Computed values

beta-tin(IV) nitride (0001) surface (P6_3/m), slab thickness = 3.4 Å | r²SCAN | γ_surf 1.0 J m-2
ordered In0.5Ga0.5N, thin film exposing the (11-20) face, slab thickness of about 8 Å, indexed in the ordered cell, In atoms nearest the surface replaced with Bi | rSCAN | electron affinity 3.2 eV
ordered Zn0.25Cd0.75S (P-43m), neutral Zn on the Cd site, 32-atom simulation cell | GGA-PBE | average outward movement of the atoms coordinating the defect site -0.163 angstrom | largest displacement magnitude among host-lattice atoms 0.163 angstrom
Sc1 Si4 V1, thin film exposing the (110) face, slab thickness of about 8 Å, indexed in the ordered cell, Sc atoms nearest the surface replaced with Mg | GGA-PBEsol (remark: doubtful: the cells may differ in a second way, such as a distortion that only some of them made, so their differences needn't come from the stated change) | workfunction 4.4 eV
Hg2ZnTe2S (Cm) | r²SCAN | transverse wave speed c_T in a polycrystalline solid 1.579 km/s | Debye characteristic temperature from elastic data 170.4 K
Al1 As2 Ga2 N1 (1 0 0) surface (Imm2), slab thickness = 3.7 Å | GGA-PBE (remark: doubtful: it includes the strain energy of another functional's geometry) | γ_surf 0.5 J m-2
TaCrAlC (P-3m1) | GGA-PBEsol (remark: doubtful: the average over energy may be far from the value at the Fermi level itself, and can even change the other way) | D(E) averaged from about 0.4 eV below to about 0.4 eV above E_F 0.598 states/eV per atom
CdZn3S4 (Amm2) | GGA-PBEsol | calculated energy gap 1.8 eV; vs measured: Cd0.25Zn0.75S (alloy, P63mc): band gap 3.2 eV (film, optical absorption)
C1 Hf2 O1 (R-3m), neutral O vacancy, 28-atom simulation cell | GGA-PBEsol | average outward movement of the atoms coordinating the defect site -0.013 angstrom | largest displacement magnitude among host-lattice atoms 0.056 angstrom
ordered Mg0.25Cd0.5Zn0.25S (P3m1), neutral Zn vacancy, biaxially strained by +0.5% in the (0001) plane, supercell of 32 atoms, pure-element chemical potentials | SevenNet-0 (machine-learned potential) | defect formation energy 3.5 eV
B1 Na3 Se3 (C2/c) | GGA-PBEsol | m_h* (harmonic average over directions) 1.408 m0
ordered Sn0.5Si0.5O2 (0 1 0) surface (Cmmm), slab thickness = 12.9 Å | GGA-PBEsol | mean NN distance 1.849 angstrom | slab thickness between the outermost nuclei 12.13 angstrom | shortest interatomic contact 1.749 angstrom